Calculated properties

When rhombohedral antimony telluride in R$\bar{3}$m ((0001) biaxial strain, ε = -3%) is calculated with PBE+D3(BJ), the volume is 30.5 Å³/atom. As measured, unstrained Sb2Te3 (R-3m) has a volume of 31.97 Å³/atom (302 K, diffraction). When cubic cobalt hexafluorozirconate is calculated with MACE-MPA-0 (machine-learned potential), the bulk modulus is 82 GPa. We ran DFT (PBEsol) on AlN in Fm-3m (at 6 GPa) and found that its mean electron effective mass is 0.40 m_e. When a sheet of HfVSe4 is calculated with DFT (PBE), the net magnetic moment is 0.00 μB/atom. We ran DFT (PBE) on trigonal La$_{5}$AlO$_{9}$ in P3m1 (remark: doubtful) and found that its hole mass (harmonic mean over directions) is 8.236 m_e. We ran MEAM (force field) on MnNi in P-6m2 (remark: not the ground state; without LO-TO splitting) and found that its highest zone-center phonon frequency is 251 cm-1. When trigonal In$_{2}$AlSbAs$_{2}$ in P3m1 ((0001) biaxial strain, ε = +1.6%) is calculated with PET-OMat-S+D3(BJ) (machine-learned potential), the energy relative to the unstrained cell is 4.357 meV/atom and the mean in-plane stress, positive in tension is 1.479 GPa. When monoclinic CuPt$_{2}$FeO$_{4}$ in C2/m (biaxially strained by +3% in the (010) plane, cell otherwise fixed) is calculated with DFT (PBE), the mean distance to the nearest neighbour is 1.984 Å, the shortest distance from Fe to its first shell of neighbours is 1.933 Å and the longest distance from Fe to its first shell of neighbours is 1.996 Å. We ran DFT (PBE) on cubic MgCdIn$_{4}$Se$_{8}$ in F$\bar{4}$3m and found that its volume is 27.3 Å³/atom. We ran DFT-LDA on tetragonal ordered Hg$_{0.5}$Zn$_{0.5}$ in P4/mmm and found that its volume is 18.0 Å³/atom. When hexagonal MoZrSe$_{4}$ in P$\bar{6}$m2 ((0001) biaxial strain, ε = +1%) is calculated with rev-vdW-DF2, the volume is 23.1 Å³/atom. When Mn3AgO4 in R-3c is calculated with r2SCAN meta-GGA, the theoretical gap between filled and empty bands at the mesh's k-points, which can be wider than the band gap (0 if under 0.1 eV) is 0.00 eV. We ran SevenNet-l3i5 (machine-learned potential) on an isolated sheet of indium oxychloride (-1.2% in-plane biaxial strain) and found that its energy relative to the unstrained cell is 2.536 meV/atom and its mean in-plane stress, positive in tension is -1.394 N/m. When 4H-zinc sulfide is calculated with SevenNet-l3i5+D3(BJ) (machine-learned potential), the volume is 19.5 Å³/atom. In experiments on it, the volume is 19.81 Å³/atom (4-layer polytype, diffraction). When an isolated sheet of HfZrS$_{2}$Se$_{2}$ (+2% in-plane biaxial strain) is calculated with DFT (PBE), the mean distance to the nearest neighbour is 2.627 Å, the height between the outermost atoms is 3.182 Å, the shortest distance from Hf to its first shell of neighbours is 2.585 Å and the longest distance from Hf to its first shell of neighbours is 2.707 Å. When trigonal NbMoCN in P3m1 (P3m1 ordering, 62% unlike pairs) is calculated with DFT (PBE), the density of states within about 0.4 eV of the Fermi level is 0.365 states/eV per atom and the energy relative to the P3m1 order with 25% unlike pairs is 13.28 meV/atom.